First-principles data

formula; symmetry; case; method; remark; result; experimental value
rhombohedral AsMg2PS6; R3, rhombohedral; -; r2SCAN+D3(BJ); -; energy of formation -0.87 eV/atom; -
orthorhombic I3La; Cmcm, orthorhombic; -; DD-RSH-CAM; -; calculated band gap 3.20 eV; band gap = 3.3 eV
orthorhombic MgTe2; Pnnm, orthorhombic; -; DFT (LDA); -; calculated band gap 0.54 eV; -
monoclinic ordered NaHgTe0.5Se0.5; C2/m, monoclinic; -; DFT-PBEsol; -; volume 29.4 Å³/atom; -
La3TaO7; C2221; -; DFT-PBEsol; -; static permittivity 47.2; -
monoclinic ordered Mg0.25Zn0.75Se0.5Te0.5; Cm, monoclinic; -; GLLB-SC; -; mean electron mass 0.17 m_e; -
monoclinic AsAuO2; P2_1/m, monoclinic; +1.6% biaxial strain in the (001) plane; DD-RSH-CAM; -; calculated band gap 2.75 eV; -
NbTe2; P63/mmc; -; HSE06+D3(BJ); -; calculated band gap 0.00 eV; NbTe2 (phase not stated): band gap = 0 eV (metallic, no gap)
monoclinic InNa2S3ScSe; Pm, monoclinic; -; DFT-PBEsol; -; volume 21.0 Å³/atom; -
CdGa4P4S; R3m; -; DFT-r2SCAN; doubtful; mean electron mass 0.16 m_e; -
monoclinic ordered AlP0.5Sb0.5; Cm, monoclinic; on the lattice of Ga2PSb; DFT-PBEsol; -; calculated smallest direct gap 0.776 eV; -
rhombohedral ordered Si1.5Ge1.5N4; R-3m, rhombohedral; -; r2SCAN+rVV10; -; energy of formation -0.70 eV/atom; -
tetragonal AuTa3; P4/mmm, tetragonal; -; DFT (LDA); -; "density of states within about 0.2 eV of the Fermi level 0.860 states/eV per atom; mean Fermi velocity 3.947 10⁵ m/s"; -
trigonal ordered Hf0.5Zr0.5S0.75Se1.25; P3m1, trigonal; +3% biaxial strain in the (0001) plane; r2SCAN+D3(BJ); without LO-TO splitting; top optical phonon 305 cm-1; -
tetragonal Cu4S4Zr; I-42m, tetragonal; -; HSE12s; -; volume 19.1 Å³/atom; -
orthorhombic Cl2HIRb4; Cmmm, orthorhombic; -; MACE-MPA-0 (machine-learned potential); -; volume 37.3 Å³/atom; -
monoclinic CsPbRbS4Zn2; Cm, monoclinic; -; rSCAN; doubtful: it includes the strain energy of another functional's geometry; energy of mixing from Cs2PbZn2S4 and Rb2PbZn2S4 in the C2/m structure 2.672 meV/atom; -
tetragonal FeO; P4_2/mmc, tetragonal; on the lattice of CuO; CHGNet 0.3.0 (machine-learned potential); without LO-TO splitting; top optical phonon 583 cm-1; unstrained FeO (rock salt, Fm-3m): highest zone-centre phonon = 320 cm⁻¹ (inelastic neutron scattering)
orthorhombic Co2N; Pnnm, orthorhombic; -; DFT-HSE06; -; density of states within about 0.2 eV of the Fermi level 0.413 states/eV per atom; -
Cd2Be4SOTe4; C2; -; DFT-PBEsol; doubtful; "mean electronic relative permittivity 8.181; long-wavelength refractive index (mean over directions) 2.860"; -
rhombohedral CsLaSeTe; R3m, rhombohedral; -; DFT-PBEsol; -; "elastic constant C33 53.36 GPa; elastic constant C44 15.55 GPa; Poisson's ratio (Hill average) 0.280; longitudinal speed of sound in a polycrystal 3.115 km/s; transverse speed of sound in a polycrystal 1.721 km/s; elastic Debye temperature 169.5 K"; -
monoclinic CuMo3; P2/m, monoclinic; -; optB88-vdW; -; "density of states within about 0.2 eV of the Fermi level 0.790 states/eV per atom; mean Fermi velocity 4.181 10⁵ m/s"; -
O1-NiO2; P-3m1; +1.6% uniaxial strain along [1-100], other dimensions held; SevenNet-0+D3(BJ) (machine-learned potential); -; "energy relative to the unstrained cell 2.204 meV/atom; uniaxial stress, positive in tension 4.409 GPa"; -
orthorhombic CuRuY; Imma, orthorhombic; -2% biaxial strain in the (001) plane; DFT-PBEsol; -; volume 16.3 Å³/atom; -
delta-Al3Ni2; P-3m1, trigonal; +0.75% shear strain between [0001] and [11-20]; DFT-HSE06; -; calculated band gap 0.00 eV; -
trigonal C6Si5V; P3m1, trigonal; -; MS-B86bl; -; calculated band gap 0.00 eV; -
tetragonal Ag2MgS4Ti; I-4, tetragonal; -; DFT-PBEsol; -; "hole mass (harmonic mean over directions) 1.012 m_e; shear modulus (Hill average) 11.99 GPa; Young's modulus (Hill average) 33.89 GPa; elastic constant C11 77.83 GPa; elastic constant C12 58.95 GPa"; -
orthorhombic PSSe2Tl; Immm, orthorhombic; on the lattice of CsPSSe2; DFT-HSE06; -; "mean distance to the nearest neighbour 2.406 Å; mean distance from the Tl site to its 10 nearest neighbours 3.809 Å"; -
high-pressure clinoenstatite (MgO3Si); -; -1.5% biaxial strain in the (001) plane; AM05; -; volume 10.0 Å³/atom; unstrained MgO3Si (Pbca): volume = 10.41 Å³/atom (diffraction)
orthorhombic CN4Sn2; Aea2, orthorhombic; -; DFT-PBEsol; doubtful; hole mass (harmonic mean over directions) 2.617 m_e; -
rhombohedral Al2PtSr; R-3m, rhombohedral; -; DFT-r2SCAN; -; "lattice constant a 4.312 Å; lattice constant c 17.16 Å; density 6.068 g/cm³; mean distance to the nearest neighbour 2.754 Å"; -
cubic HNa3S; Pm-3m, cubic; -; DFT-HSE06; -; lowest optical phonon at the zone centre (negative if imaginary) 78.31 cm⁻¹; -